ZnMg2PAs [P3m1, No. 156] / PBE0@PBE / computed lowest direct band-gap energy E_dir: 2.245 eV
H4MnO2Cl2 [C2/m, No. 12] / DFT (PBE) / Mn-site bond length averaged over the 2 nearest neighbours: 2.139 Å
Ti3P2S3 [P-62m, No. 189] / DFT (PBE) / cell parameter a: 6.793 Å / cell length c: 3.391 Å / ρ: 3.697 g/cm3 / mean nearest-neighbour (NN) spacing: 2.443 Å / d_min(P–first shell): 2.684 Å / longest P bond length in the first coordination shell: 2.684 Å
L12 Fe3Pt / PW91 / electronic density of states near the Fermi level (within about 0.2 eV): 1.058 states/eV per atom / spin polarization ratio near the Fermi energy: -57.26 % / maximum atom-resolved spin moment: 2.755 Bohr magnetons; vs experiment: ordered moment 2.7 μB (for Fe)
PbIBr [P4/nmm] / GLLB-SC / computed VBM–CBM gap: 2.9 eV
Co3GeSnS2 [R-3m, No. 166] / DFT (PBEsol) / total magnetic moment per atom: 0.1 μB/atom
Cd2PH [P-6m2, No. 187], under 6 GPa pressure / HSE06 hybrid DFT / computed lowest direct band-gap energy E_dir: 1.763 eV
Ga4TeSe2S [P3m1], -1.2% biaxial strain in the (0001) plane / HSE06@PBE / computed lowest direct band-gap energy E_dir: 1.255 eV
LaBa2SbO6 [R-3, No. 148], biaxially strained by -2% in the (0001) plane / DFT (PBE) (remark: doubtful) / average electron effective mass: 0.64 m0
TiS (titanium monosulfide) [P-6m2, No. 187] / BLYP (remark: doubtful: it includes the strain energy of another functional's geometry) / relative energy vs. the R-3m polymorph: -89.70 meV atom⁻¹
h-Al2Ti / SCAN / electronic density of states near the Fermi level (within about 0.2 eV): 0.397 states/eV per atom
ordered Cd0.25Zn0.75S0.25Se0.75 [R3m, No. 160] / DFT-LDA / computed lowest direct band-gap energy E_dir: 1.103 eV
γ''-iron mononitride, biaxially strained by +0.5% in the (001) plane / r2SCAN meta-GGA / lowest optical phonon frequency at Γ (imaginary shown as negative): 654.3 cm-1
ordered PbS0.5Se0.5, two-dimensional crystal, εyy = +2%, other strain components zero, y in-plane and ⊥ shortest lattice vector / DFT (PBE) (remark: without LO-TO splitting) / maximum zone-center phonon frequency (no LO-TO splitting): 239 cm-1
TaC [F-43m] / MACE-MPA-0 (machine-learned potential) / E_form: -0.1 eV per atom; vs experiment: TaC (Fm-3m): formation enthalpy -34.1 kcal/mol, or -0.739 eV/atom (298.15 K)
NbVAg2O6 [R3, No. 146] / DFT (PBE) / cell volume per atom: 12 A^3/atom